Within PBE, Ge2Si2TiV (space group P2, #3) (superlattice, 2/2 stacking) is found to have an average volume per atom of 14.5 A^3/atom.
LiGaSeS (space group P2/m) (1 + 1 superlattice) was studied in PET-OMAD-S+D3(BJ) (machine-learned potential), where its average volume per atom equals 16.8 A^3/atom.
Within PBE+D3(BJ), germanium diselenide (space group P-3m1, #164) is found to have an average volume per atom of 22.3 A^3/atom.
CdMg3S4 (space group Cm, #8) was studied in TPSS, where its average volume per atom equals 23.7 A^3/atom.
Within SevenNet-l3i5 (machine-learned potential), antifluorite sodium selenide (space group Fm-3m, #225) is found to have an average volume per atom of 26.7 A^3/atom. In experiments on Na2Se (Fm-3m), the volume is 26.31 Å³/atom (diffraction).
Within PBE, BrClLi2 (space group R-3m, #166) (superlattice, 4/4 stacking) is found to have an average volume per atom of 19.0 A^3/atom.
Al2In2NPSb2 (space group P3m1, #156) (superlattice, 1/1 stacking) was studied in PBE, where its average volume per atom equals 25.4 A^3/atom.
AsIn2Sb (space group P-4m2, #115) was studied in PBE, where its average volume per atom equals 33.0 A^3/atom.
CoFe6Mn (space group Amm2, #38) was studied in PBEsol, where its average volume per atom equals 10.8 A^3/atom.
Within PET-OMat-S (machine-learned potential), AgAuCo2Fe4 (space group Pmmm, #47) (superlattice, 2/2 stacking) is found to have an average volume per atom of 13.3 A^3/atom.
TaTiRu2Rh2Co2 (space group Pmmm) (1 + 1 superlattice) was studied in SevenNet-0 (machine-learned potential), where its average volume per atom equals 13.7 A^3/atom.
Within MACE-MPA-0 (machine-learned potential), In2AlGaP4 (space group Pc) (2 + 2 superlattice) is found to have an average volume per atom of 23.7 A^3/atom.